DFT results

PaNaN₂ (I4₁/amd) (treated as non-magnetic) was studied in r2SCAN, where its bulk modulus equals 138 GPa.

Within r2SCAN, Na₂GeTaO₅F (Pc) is found to have a bulk modulus of 114 GPa.

Within r2SCAN+rVV10, CoYTe (F4̄3m) is found to have a bulk modulus of 109 GPa.

Ru₄V₂LiAs (P4/mmm) was studied in r2SCAN, where its bulk modulus equals 240 GPa.

alpha-aluminium arsenate was studied in r2SCAN, where its bulk modulus equals 35 GPa. As measured, it has a bulk modulus of 36 GPa (low-quartz type, single crystal, single-crystal X-ray diffraction in diamond-anvil cell).

AgYGe (P6₃mc) was studied in r2SCAN, where its bulk modulus equals 88 GPa.

TmAgSi (P-62m) was studied in r2SCAN, where its bulk modulus equals 101 GPa.

Cr₄As₂O₉ (P321) was studied in r2SCAN+rVV10, where its bulk modulus equals 57 GPa.

Within PBE, MgGa3 (I4/mmm) is found to have a bulk modulus of 48 GPa.

RhPtZn2 (Fm-3m) was studied in PBE, where its bulk modulus equals 177 GPa.

Within r2SCAN, Cr₂LuNaO₈ (I4̄m2) is found to have a bulk modulus of 93 GPa.

Within r2SCAN+rVV10, HgTl₄Te₂Se (Iba2) is found to have a bulk modulus of 26 GPa.

Within r2SCAN, VNi2Be3 (P6/mmm) is found to have a bulk modulus of 184 GPa.

Sn₂Lu₃Li₃Ge (P6̄2m) (treated as non-magnetic) was studied in r2SCAN, where its bulk modulus equals 59 GPa.

cerium monoxide (Fm3̄m) was studied in r2SCAN, where its bulk modulus equals 157 GPa.

Within r2SCAN+rVV10, TlAuSe (P63/mmc) is found to have a bulk modulus of 49 GPa.